Computed values

formula  symmetry  method  result  measured
Sr5Ga2P6  Pbam, orthorhombic  HSE  calculated least direct gap 0.73 eV; calculated band gap with spin-orbit coupling 0.73 eV  -
SrCI  C2/m  r2SCAN+rVV10 shifted to the HSE06 gap  refractive index at long wavelengths 1.90; electronic permittivity 3.59; refractive index at 589 nm 1.95; birefringence at long wavelengths 0.124; birefringence at 589 nm 0.140; Abbe number 23  -
K3AsF6  P21/c, monoclinic  r²SCAN  mean electron mass 2.00 electron masses  -
YHf2Ga2  P4/mbm, tetragonal  r²SCAN  states at the Fermi level per eV per atom of its element (Y 4d) 1.00; states at the Fermi level per eV per atom of its element (Hf 5d) 1.03; states at the Fermi level per eV per atom of its element (Ga 4s) 0.014; states at the Fermi level per eV per atom of its element (Ga 4p) 0.21  -
Ho12Pt7In  I4/mcm  r²SCAN  states at the Fermi level 0.60 per eV per atom  -
CaPd6Bi4  P-6m2  r²SCAN  unscreened plasma energy of free electrons 4.02 eV; least unscreened plasma energy over polarisations 3.70 eV; lowest plasmon 11.15 eV; plasmonic quality −ε1/ε2 at 633 nm 0.44; sunlight absorbed by an opaque piece 38 %; daylight through a 10 nm film 36 %  -
Zr4C2PS  P-6m2, hexagonal  r²SCAN  electrons per atom (filled shells, S 3p) 4.6; band centre from the Fermi level (filled shells, S 3p) -4.99 eV  -
LiCdTeI  R3m, rhombohedral  r2SCAN+rVV10 shifted to the HSE06 gap  refractive index at long wavelengths 2.24; electronic permittivity 5.02; refractive index at 589 nm 2.45; birefringence at long wavelengths 0.167; birefringence at 589 nm 0.305; onset of direct absorption at 1 per μm 2.33 eV  -
CaLaAg4Si4  P4/mmm, tetragonal  r²SCAN  interband ε2 (3 eV) 12; interband ε2 (5 eV) 8.4  -
K3AgSn3Se8  P4/nbm, tetragonal  HSE  calculated band gap 2.04 eV  band gap = 1.8 eV
Gd4O4Se3  Amm2, orthorhombic  r²SCAN  electrons per atom (filled shells, Gd 5d) 1.3; band centre from the valence band top (filled shells, Gd 5d) -3.63 eV; electrons per atom (filled shells, Gd 4f) 7.1; band centre from the valence band top (filled shells, Gd 4f) -4.15 eV; electrons per atom (filled shells, O 2p) 4.8; band centre from the valence band top (filled shells, O 2p) -3.50 eV  -
Na2NpGeO6  P42/m, tetragonal  r²SCAN  nearest neighbours (Ge–O) 1.76 Å; nearest neighbours (Np–O) 1.81 Å; nearest neighbours (Na–O) 2.13 Å  -
KBa2LaS4  P2/m, monoclinic  r2SCAN with spin–orbit coupling  valence spin splitting 0.00 meV; valence spin splitting coefficient α 0.00 eV Å; conduction spin splitting 0.00 meV; conduction spin splitting coefficient α 0.00 eV Å  -
C8H12Ag2FeN4O2S2  P21/c, monoclinic  HSE  calculated least direct gap 3.21 eV; calculated band gap with spin-orbit coupling 3.14 eV  -
Yb(OH)3  R-3  r²SCAN  other spins edge below the valence band top 0.61 eV; other spins edge above the conduction band bottom 3.64 eV  -
MgZr5In4  P4/mmm, tetragonal  r²SCAN  reflectance (450 nm) 47 %; reflectance (550 nm) 46 %; reflectance (633 nm) 47 %; reflectance (650 nm) 47 %  -
RaSbO2Br  Cmcm, orthorhombic  r²SCAN  electrons per atom (filled shells, Sb 5s) 1.5; band centre from the valence band top (filled shells, Sb 5s) -6.52 eV; electrons per atom (filled shells, Sb 5p) 1.6; band centre from the valence band top (filled shells, Sb 5p) -3.47 eV; electrons per atom (filled shells, O 2p) 5.1; band centre from the valence band top (filled shells, O 2p) -3.03 eV  -
AlV2Te4  Fd-3m, cubic  r2SCAN+rVV10  sizes of spin moments (with spin-orbit coupling, V) 2.41 μB; net spin moment (with spin-orbit coupling) 5.08 μB per formula unit  -
CaSc4Ag5  P4/mmm  r²SCAN  electrons per atom (filled shells, Sc 3d) 1.9; band centre from the Fermi level (filled shells, Sc 3d) -1.74 eV; electrons per atom (filled shells, Ag 4d) 9.8; band centre from the Fermi level (filled shells, Ag 4d) -5.30 eV  -
RbBiHgF6  P312, trigonal  HSE  calculated least direct gap 4.97 eV; calculated band gap with spin-orbit coupling 4.73 eV; calculated least direct gap with spin-orbit coupling 4.73 eV  -
LaSc2  C2/m, monoclinic  r²SCAN  states at the Fermi level 1.30 per eV per atom  -
quadruple perovskite Cu3CdFe4O12  -  r2SCAN+U  nearest neighbours (Cu–O) 1.85 Å; nearest neighbours (Fe–O) 1.99 Å; nearest neighbours (Cd–O) 2.62 Å  -
Nb2V  I4/mmm  r²SCAN  volume 16.7 Å³ per atom  -
La6Sb3P2Se  C2/m, monoclinic  r2SCAN+rVV10  plasma frequency 2.65 eV; rms Fermi velocity 6.07 ×10⁵ m/s; resistivity times mean free path 43.1 ×10⁻¹⁶ Ω m²; lowest plasma frequency 2.46 eV; highest plasma frequency 2.78 eV; resistivity times mean free path along best axis 38.7 ×10⁻¹⁶ Ω m²  -